Computed values

Formula	Space group	Theory	Volume [Å³ per atom]	experiment
body-centered tetragonal ZnO	-	PBEsol+D3	12	ZnO (P63mc): volume 11.90 Å³/atom (293 K, diffraction)
orthorhombic ZrHfSiGe	#47	DFT-PBEsol	18	-